Simulation summary

PET-OMat-S (machine-learned potential) run on monoclinic CoPt2PdSi4 (space group Pm, No. 6) finished: V/N = 14.3 Å³ per atom
HSE12 run on hexagonal Sn4C2TeSe (space group P-6m2, No. 187) finished: V/N = 19.9 Å³ per atom
PET-MAD-S 1.6 (machine-learned potential) run on Ruddlesden–Popper Li2SrNb2O7 (space group I4/mmm, No. 139), biaxial ε_∥ = -1%, (001) plane finished: V/N = 11.6 Å³ per atom [experiment: unstrained Li2SrNb2O7 (I4/mmm): volume 11.76 Å³/atom (diffraction)]
hybrid DFT (HSE06) run on Ca2LaGaCu2Se6 (space group Pm) finished: V/N = 23.9 Å³ per atom
r2SCAN+D3(BJ) run on Sb3S4 (space group R-3m) finished: V/N = 24.2 Å³ per atom
PET-MAD-S 1.6 (machine-learned potential) run on orthorhombic V2MoO8 (space group Cmm2, No. 35), +0.75% uniaxial strain parallel to [100] finished: V/N = 13.3 Å³ per atom [experiment: unstrained V2MoO8 (Cmm2): volume 13.18 Å³/atom (diffraction)]
MACE-MPA-0 (machine-learned potential) run on tetragonal CoNi2Pd (space group P4/mmm, No. 123), biaxial ε_∥ = -1%, (001) plane finished: V/N = 12.1 Å³ per atom
DFT (r2SCAN) run on URu2Si2 (space group I4/mmm) (remark: not the ground state; doubtful) finished: V/N = 16.6 Å³ per atom [experiment: volume 16.32 Å³/atom (diffraction)]
hybrid DFT (HSE06) run on monoclinic Pd2AlSn (space group P21/c, No. 14) finished: V/N = 17.3 Å³ per atom
SevenNet-0 (machine-learned potential) run on orthorhombic TiAlO3 (space group Pnma, No. 62), +3% uniaxial strain parallel to [010] finished: V/N = 9.4 Å³ per atom
DFT (PBEsol) run on hexagonal YRu3Si2 (space group P6/mmm, No. 191), biaxial ε_∥ = +1%, (10-10) plane finished: V/N = 15.9 Å³ per atom
DFT (PBEsol) run on orthorhombic HfPd6Ag (space group Amm2, No. 38) (remark: doubtful: it relaxed to a cell whose proportions differ from the given one's by over 8%) finished: V/N = 15.3 Å³ per atom
rev-vdW-DF2 run on HfZrSe3Te (space group Pm) finished: V/N = 26.4 Å³ per atom
TM run on tetragonal ordered Mo0.5W0.5Si2 (space group P4/nmm, No. 129) finished: V/N = 13.3 Å³ per atom
rev-vdW-DF2 run on PdO2F2 (space group P-1), at 1 GPa finished: V/N = 12.4 Å³ per atom
DFT (r2SCAN) run on monoclinic CoGe2 (space group C2/m, No. 12) finished: V/N = 14.3 Å³ per atom
DFT (PBEsol) run on rhombohedral AuVSe2 (space group R-3m, No. 166), at p = 15 GPa finished: V/N = 16.3 Å³ per atom
r2SCAN+SOC run on orthorhombic MoAgPt (space group Cmmm, No. 65) finished: V/N = 15.8 Å³ per atom
DFT (PBEsol) run on Ru4Ir3RhCo2 (space group C2) finished: V/N = 13.0 Å³ per atom
DFT (PBEsol) run on Cd5Mg2Te7 (space group R3m) finished: V/N = 34.1 Å³ per atom
MACE-MPA-0 (machine-learned potential) run on Sc4CoCu3 (space group P4/mmm) finished: V/N = 16.8 Å³ per atom
DFT (r2SCAN) run on orthorhombic BaCu2O3 (space group Cmmm, No. 65), biaxial ε_∥ = +1%, (001) plane finished: V/N = 15.1 Å³ per atom
rev-vdW-DF2 run on rhombohedral WSnS2Se2 (space group R3m, No. 160), at p = 3 GPa finished: V/N = 20.3 Å³ per atom
DFT (PBEsol) run on tetragonal ordered In0.5Ga0.5As (space group P4/mmm, No. 123) finished: V/N = 20.8 Å³ per atom
hybrid DFT (HSE06) run on tetragonal Y4Hf3 (space group I4/mmm, No. 139), biaxial ε_∥ = +1%, (001) plane finished: V/N = 28.8 Å³ per atom
PET-MAD-S 1.6 (machine-learned potential) run on triclinic Ag2BiGaSe4 (space group P-1, No. 2), C2/m site ordering finished: V/N = 22.5 Å³ per atom
hybrid DFT (HSE06) run on BaRhO6Br (space group P312) finished: V/N = 14.2 Å³ per atom
rev-vdW-DF2 run on WTiSSe3 (space group C2/m), at 1 GPa finished: V/N = 20.1 Å³ per atom
MACE-MPA-0 (machine-learned potential) run on monoclinic Sr2CaGa2As4 (space group C2/m, No. 12), biaxial ε_∥ = -3.6%, (001) plane finished: V/N = 24.5 Å³ per atom
hybrid DFT (HSE06) run on trigonal Mg2Pb2SSe3 (space group P3m1, No. 156) finished: V/N = 31.2 Å³ per atom
DFT (r2SCAN) run on SrCaCo4As4 (space group I422) finished: V/N = 16.5 Å³ per atom
rev-vdW-DF2 run on TiZrPtS6 (space group P3m1), at 3 GPa finished: V/N = 18.7 Å³ per atom